Computed values

| Crystal | Symmetry | Case | expt. | Functional | Remark | Result |
|---|---|---|---|---|---|---|
| xenotime-type lutetium orthophosphate | - | -3% uniaxial strain parallel to [001] | unstrained LuPO4 (I41/amd): optical gap = 8.6 eV (host exciton creation energy) | hybrid DFT (HSE06) | - | calculated smallest direct gap 8.220 eV |
| MgTiRu2 | P4/mmm, no. 123 | - | - | MS-PBEl | - | electronic density of states near the Fermi level (within about 0.2 eV) 0.920 states/eV per atom; avg. Fermi velocity v_F 3.947 10⁵ m/s |
| Hf2SiGe | Amm2, no. 38 | with the lattice vectors of Ti2SiGe | - | DFT-PBEsol | - | electronic density of states near the Fermi level (within about 0.2 eV) 0.210 states/eV per atom; orientationally averaged unscreened plasma frequency 3.842 eV; mean ρ_0 × λ over crystal directions 23.90 10⁻¹⁶ Ω m² |
| BaSr2Sb2 | P-3m1, no. 164 | - | - | DFT-PBEsol | - | C13 23.89 GPa; C33 27.25 GPa; C44 20.91 GPa; Poisson's ratio (Voigt–Reuss–Hill average) 0.284; longitudinal acoustic velocity (polycrystalline average) 3.215 km s⁻¹; shear sound speed (polycrystalline) 1.766 km s⁻¹ |
| CaAu2Ge2 | I4/mmm | - | volume = 20.08 Å³/atom (diffraction) | DFT (LDA) | - | volume per atom 19.6 Å³ per atom |
| Eu4STe3 | C2/m | - | - | MACE-MPA-0 (machine-learned potential) | - | G_VRH 26.04 GPa; Young's modulus (Voigt–Reuss–Hill average) 64.45 GPa; Poisson's ratio (Voigt–Reuss–Hill average) 0.238; longitudinal acoustic velocity (polycrystalline average) 3.392 km s⁻¹; shear sound speed (polycrystalline) 1.990 km s⁻¹; Θ_D (elastic) 206.3 K |
| SiGeO4 | P1 | - | - | hybrid DFT (HSE06) | - | volume per atom 13.7 Å³ per atom |
| LiSrCuCl5F | P1, no. 1 | - | - | TM | doubtful: it includes the strain energy of another functional's geometry | enthalpy of formation -1.67 eV/atom |